DFT results

We ran PBEsol on KCaScF$_6$ (space group P$\bar{6}$, hexagonal) and found that its static dielectric constant is 13.5.
When Cd$_3$Zn$_2$Se$_2$Te$_3$ (space group R3m, rhombohedral) (biaxial ε$_∥$ = -1.5%, (0001) plane) is calculated with PET-OMat-S (machine-learned potential) (remark: without LO-TO splitting), the highest zone-center phonon frequency is 208 cm⁻¹.
We ran PET-OMat-S (machine-learned potential) on K2NaGaI4 (space group P2/m) (remark: without LO-TO splitting) and found that its highest zone-center phonon frequency is 129 cm⁻¹.
When CdZn$_4$S$_2$Te$_3$ (space group R3m, rhombohedral) ((10$\bar{1}$0) in-plane biaxial strain of +1.6%, no out-of-plane cell relaxation) is calculated with HSE06, the lowest optical phonon at the zone centre (negative if imaginary) is 30.30 cm⁻¹.
When BaCaAu$_2$ (space group P4/mmm, tetragonal) is calculated with PET-OMat-S (machine-learned potential), the formation energy is -0.73 eV per atom.
When MgHgTe$_2$ (space group P$\bar{4}$m2, tetragonal) (biaxial ε$_∥$ = -1%, (001) plane) is calculated with HSE06, the lowest optical phonon at the zone centre (negative if imaginary) is 33.74 cm⁻¹.
When MgNbNi$_2$ (space group P4/mmm, tetragonal) is calculated with HSEsol, the lowest optical phonon at the zone centre (negative if imaginary) is 152.0 cm⁻¹.
When Hf$_2$Au$_3$ (space group P4/nmm, tetragonal) (fixed Ti$_2$Au$_3$ cell) is calculated with PBEsol, the density of states within about 0.2 eV of the Fermi level is 0.361 states/eV per atom.
When Ga$_5$Al$_3$Sb$_4$As$_4$ (space group Amm2, orthorhombic) (-1.5% uniaxial strain parallel to [100]) is calculated with B1WC, the computed smallest direct gap is 0.901 eV.
We ran HISS on MgCd$_2$S$_2$Te (space group P3m1, trigonal) (pressure: 3 GPa) and found that its lowest optical phonon at the zone centre (negative if imaginary) is 31.92 cm⁻¹.
When BaMgBiF (space group P4/nmm, tetragonal) is calculated with r2SCAN+D3(BJ), the hole mass (harmonic mean over directions) is 0.397 m_e.
When CaCdF$_4$ (space group I4$_1$/amd, tetragonal) is calculated with PBEsol (remark: without LO-TO splitting), the highest zone-center phonon frequency is 390 cm⁻¹.
When CsAgI$_2$ (space group P4/nmm, tetragonal) is calculated with PBEsol, the mean electron effective mass is 0.39 electron masses.
When MgTlAs (space group P4/nmm) is calculated with PBEsol, the lowest optical phonon at the zone centre (negative if imaginary) is 44.56 cm⁻¹.
We ran r²SCAN on Ag2CdSiS4 (space group Pmn21) (-1.2% biaxial strain in the (010) plane) and found that its lattice constant a is 7.557 Å, its lattice constant b is 7.149 Å, its lattice constant c is 6.527 Å, its density is 4.563 g/cm³, its mean distance to the nearest neighbour is 2.278 Å and its shortest distance from Si to its first shell of neighbours is 2.125 Å. Measurements on Ag2CdSiS4 (Pmn21) find a = 7.957 Å (single crystal, 294 K, single-crystal X-ray diffraction, on the paper's own axes).
When In2PSb (space group R3m) (at 6 GPa) is calculated with v2-sregTM, the density of states within about 0.2 eV of the Fermi level is 0.026 states/eV per atom.
When HfWSe$_2$Te$_2$ (space group P3m1, trigonal) is calculated with MS-PBEl, the computed band gap is 0.00 eV.
When NiAu3 (space group P63/mmc) is calculated with OFR2, the density of states within about 0.2 eV of the Fermi level is 0.611 states/eV per atom and the energy relative to the P4/mmm structure is 52.07 meV/atom.
When hexagonal Al$_4$SiC$_4$ (+2.25% uniaxial strain parallel to [11$\bar{2}$0]) is calculated with LC-ωPBE, the computed smallest direct gap is 7.510 eV. Experimentally, unstrained Al4SiC4 (hexagonal wurtzite-type Al4SiC4, P63mc) has a smallest direct gap of 3.2 eV (phase modulated spectroscopic ellipsometry).
We ran PBEsol on GaAl7Sb8 (space group P3m1) and found that its bulk modulus is 54 GPa.
We ran r2SCAN+SOC on NbRu$_3$ (space group Pmm2, orthorhombic) and found that its formation energy is -0.08 eV per atom.
We ran PBEsol on HSE06 bands + SOC on CaS$_2$ (space group I4/mcm, tetragonal) and found that its electron mobility at 300 K (mean over directions) is 26.45 cm²/(V s), its electron mobility at 300 K (in the basal plane) is 35.22 cm²/(V s), its electron mobility at 300 K (along c) is 8.913 cm²/(V s), its hole mobility at 300 K (mean over directions) is 65.50 cm²/(V s), its hole mobility at 300 K (in the basal plane) is 86.24 cm²/(V s) and its hole mobility at 300 K (along c) is 24.02 cm²/(V s).
When MnCd$_3$Se$_4$ (space group P$\bar{4}$2m, tetragonal) is calculated with PBEsol+DMFT, the largest lasting moment of a d shell in the paramagnet is 4.815 μB and the largest instantaneous moment of a d shell is 4.834 μB.
We ran HSE06 on MoAg$_8$ (space group I4/mmm, tetragonal) and found that its density of states within about 0.2 eV of the Fermi level is 0.268 states/eV per atom, its spin polarisation near the Fermi level is -22.35 % and its largest spin moment on one atom is 3.436 μB.
We ran DD-RSH-CAM on Li$_2$GeMoN$_4$ (space group I$\bar{4}$, tetragonal) (biaxial ε$_∥$ = -1%, (001) plane) and found that its computed band gap is 3.44 eV.
When Co$_2$Pt$_8$ZnCd (space group I4/mmm, tetragonal) is calculated with r²SCAN, the volume is 14.7 Å³ per atom.
We ran HISS on Nb$_5$Al$_3$ (space group Cmmm, orthorhombic) and found that its computed band gap is 0.00 eV.
We ran mBEEF on Cs$_2$TeCl$_4$Br$_2$ (space group I4/mmm, tetragonal) and found that its volume is 36.2 Å³ per atom.
We ran r²SCAN on Ca8CdPd3 (space group P422) and found that its volume is 28.9 Å³ per atom.
We ran HSE06 on Zn$_2$HgAsI$_3$ (space group Pm, monoclinic) (biaxial ε$_∥$ = +0.8%, (010) plane) and found that its volume is 36.1 Å³ per atom.
When orthorhombic Ag$_3$Sn (biaxial ε$_∥$ = -2%, (001) plane) is calculated with r²SCAN, the lowest optical phonon at the zone centre (negative if imaginary) is 53.37 cm⁻¹.
We ran PBEsol on Ta$_2$RhNiCu$_2$Al$_2$ (space group P$\bar{4}$m2, tetragonal) (fixed Hf$_2$RhNiCu$_2$Al$_2$ cell) and found that its resistivity at 300 K is 61.2 μΩ cm.